Computed values

A sheet of As2Sb2S3Te2Se was studied in PBE, where its calculated minimum direct energy gap equals 0.869 eV.
Within GW (G0W0@PBE), AgCl (Fm$\bar{3}$m) (with the lattice vectors of AgBr) is found to have a calculated minimum direct energy gap of 3.888 eV. In experiments on unstrained AgCl (Fm-3m), the smallest direct gap is 5.1 eV (roughly, at an unstated temperature, from the absorption edge).
Within GW (G0W0@PBE), CH (P$\bar{3}$m1) is found to have a calculated minimum direct energy gap of 5.577 eV.
Within LAK, GeTiO4 (P-6m2) is found to have a calculated minimum direct energy gap of 4.716 eV.